DFT results

V2AlC (vanadium aluminum carbide), (11-20) slab, ~7 Å thick, indexed on the ordered crystal's axes
functional: HSE06
density of states within about 0.2 eV of the Fermi energy: 0.347 states/eV per atom

HfSeTe, V_Hf⁰ (next to 4 Se and 2 Te) in a sheet, 27-atom host supercell, chemical potentials taken from the elemental phases
functional: r2SCAN
defect formation energy: 5.57 eV

Y6RhZn (C2/m), Ag substituting for Zn, 1 in 4
functional: r2SCAN+SOC
density of states within about 0.4 eV of the Fermi energy: 1.184 states/eV per atom

delta-TaNO
functional: HSEsol+SOC
calculated direct gap Eg,dir: 2.957 eV
observed: TaNO (C2/m): smallest direct gap = 2.59 eV (powder, optical)

In2CoSc3(110) slab (P4/mmm), film thickness 6.7 Å
functional: HSE06
calculated Eg: 0.00 eV

WOF3, 2D form
functional: HSE03
density of states within about 0.4 eV of the Fermi energy: 0.460 states/eV per atom

In4Ni2LuY (Amm2)
functional: PBEsol
ΔHf: -0.48 eV per atom

Co21Mn2B6 (Fm-3m), Ga_B, substitution level 1/6
functional: PBEsol
density of states within about 0.4 eV of the Fermi energy: 1.203 states/eV per atom
spin polarisation near the Fermi level: -25.76 %
total magnetic moment per cell: 26.56 μB
largest single-site spin moment (m_max): 2.493 μB

Al2Pt3Sc (P63/mmc), V_Sc⁰, 48-atom host supercell, chemical potentials taken from the elemental phases
functional: r2SCAN+rVV10
remark: doubtful
defect formation energy: 4.67 eV

TiHf3S2Se6 (P3m1), V_Hf⁰ (site 1 of 3), supercell of 48 atoms
functional: r2SCAN+D3(BJ)
average outward displacement of the defect's nearest neighbors: -0.047 Å
greatest distance moved by any host atom: 0.111 Å

rhombohedral bismuth ferrite, Ga_Fe, substitution level 1/8
functional: N12
total magnetic moment per cell: 4.997 μB
largest single-site spin moment (m_max): 3.606 μB

InPd4Pt2 (C2/m)
functional: WC
density of states within about 0.2 eV of the Fermi energy: 0.958 states/eV per atom

In3Au4Ba2Sb (P-4m2), V_Ba⁰, supercell of 30 atoms
functional: r2SCAN
average outward displacement of the defect's nearest neighbors: -0.019 Å
greatest distance moved by any host atom: 0.258 Å

InGa6As7 (R3)
functional: HSE06
calculated maximum gap around the Fermi energy: 1.173 eV
calculated gap between the highest occupied and lowest unoccupied levels: 1.173 eV

Ca11Sr (P4/mmm), V_Ca⁰ (site 3 of 5), 24-atom supercell, Sr-rich conditions
functional: PET-OMat-S (machine-learned potential)
defect formation energy: 1.02 eV

cotunnite lead chloride(001) slab (Pnma), film thickness 10.0 Å
functional: r2SCAN
electron affinity χ: 4.18 eV

VBiMnO5 (P1), Cr_Mn, substitution level 1/4
functional: HSE06
calculated maximum gap around the Fermi energy: 2.219 eV
calculated gap between the highest occupied and lowest unoccupied levels: 2.219 eV
total magnetic moment per cell: 1 μB
largest single-site spin moment (m_max): 4.369 μB
observed: undoped VBiMnO5 (P-1): band gap = 1.8 eV (powder, diffuse reflectance)

ScNaCs2H6 (Fm-3m), V_H⁰, supercell of 40 atoms
functional: PBEsol
total magnetic moment per cell: 1 μB
largest single-site spin moment (m_max): 0.136 μB

SnC5Si2 (I-4)
functional: PBEsol
aggregate shear-wave velocity VS: 6.001 km/s
ΘD (elastic): 908.9 K

NiSrF6(11-20) slab (R-3m), film thickness 10.7 Å
functional: HSE06
calculated direct gap Eg,dir: 3.759 eV

PtSi2 (Fm-3m), Al_Pt, substitution level 1/16
functional: r2SCAN
substitutional energy: 3.17 eV

AlVO4 (aluminum vanadate) (Pnc2), S_O (next to 2 Al and 1 V), substitution level 1/16
functional: r2SCAN+D3(BJ)-ATM
calculated maximum gap around the Fermi energy: 1.569 eV
calculated gap between the highest occupied and lowest unoccupied levels: 1.569 eV

Lu2CAt2 (P-3m1), 2D form, 1-layer-thick film
functional: rev-vdW-DF2
electron affinity χ: 4.18 eV

Al4PtCo2Ru(11-20) slab (R-3m), film thickness 10.3 Å
functional: HSE06
remark: doubtful
density of states within about 0.2 eV of the Fermi energy: 0.326 states/eV per atom